DFT results

Q: What does r2SCAN+rVV10 give for triclinic Hf12NiBe11HgCs2Te12 in P1?
A: The atomic volume is 24.0 A^3/atom.

Task: estimate the r2SCAN meta-GGA result for rhombohedral CuNi3 in R-3m.
Answer: atomic volume 10.7 A^3/atom

Task: estimate the r2SCAN+U result for cubic Fe2Li3Rb3F12 in Ia-3d.
Answer: atomic volume 14.6 A^3/atom

Task: estimate the r2SCAN meta-GGA result for trigonal Ni2Fe7 in P-3m1.
Answer: atomic volume 11.6 A^3/atom

Q: What does r2SCAN meta-GGA give for orthorhombic TaTiS in Pmmn?
A: The atomic volume is 16.0 A^3/atom.

Q: What does r2SCAN+rVV10 give for tetragonal BeZn4HgTe6 in P-42_1m?
A: The atomic volume is 28.0 A^3/atom.

Q: What does r2SCAN meta-GGA give for monoclinic Ir5OsRuW5 in P2/m?
A: The atomic volume is 14.7 A^3/atom.

Task: estimate the r2SCAN meta-GGA result for MgPt in Pm-3m.
Answer: atomic volume 15.4 A^3/atom

Q: What does r2SCAN meta-GGA give for orthorhombic Ni2Mg3 in Cmmm?
A: The atomic volume is 16.1 A^3/atom.

Task: estimate the r2SCAN meta-GGA result for monoclinic Al4Sc9N6 in C2/m.
Answer: atomic volume 14.2 A^3/atom

Task: estimate the r2SCAN+rVV10 result for monoclinic TiNa4TeSe3 in P2_1.
Answer: atomic volume 25.8 A^3/atom

Task: estimate the r2SCAN+U result for monoclinic NiTiP2O8 in P2_1/c.
Answer: atomic volume 11.1 A^3/atom

Task: estimate the r2SCAN meta-GGA result for tetragonal DyHCl in P4/nmm.
Answer: atomic volume 17.2 A^3/atom

Task: estimate the PBE0 result for triclinic Ba7Ca8NiO32 in P1.
Answer: atomic volume 14.5 A^3/atom

Q: What does HSE06 hybrid DFT give for tetragonal LaCa4O4N in I4/m?
A: The atomic volume is 14.9 A^3/atom.

Task: estimate the r2SCAN+U result for ramsdellite TiO2 in Pnma.
Answer: atomic volume 11.4 A^3/atom
Experiment gives it a volume of 11.43 Å³/atom (diffraction).

Q: What does HSE06 hybrid DFT give for orthorhombic NbTaK2O6 in Amm2?
A: The atomic volume is 12.8 A^3/atom.

Task: estimate the r2SCAN+rVV10 result for Mg8Sn3Se14 in P2/c.
Answer: atomic volume 22.7 A^3/atom

Task: estimate the r2SCAN meta-GGA result for Heusler AlMnRh2.
Answer: atomic volume 13.6 A^3/atom

Q: What does HSE06 hybrid DFT give for trigonal Mg4CaSrN4 in P-3m1?
A: The atomic volume is 13.6 A^3/atom.

Task: estimate the r2SCAN+rVV10 result for Heusler Ru2TaGa in Fm-3m.
Answer: atomic volume 14.4 A^3/atom

Task: estimate the r2SCAN meta-GGA result for hexagonal SrNaSb in P-62m.
Answer: atomic volume 31.9 A^3/atom

Q: What does r2SCAN meta-GGA give for Mg2Pd2Ag in P4/mbm?
A: The atomic volume is 16.8 A^3/atom.

Q: What does r2SCAN+rVV10 give for tetragonal Cd3Y2Na2 in I4/mmm?
A: The atomic volume is 26.9 A^3/atom.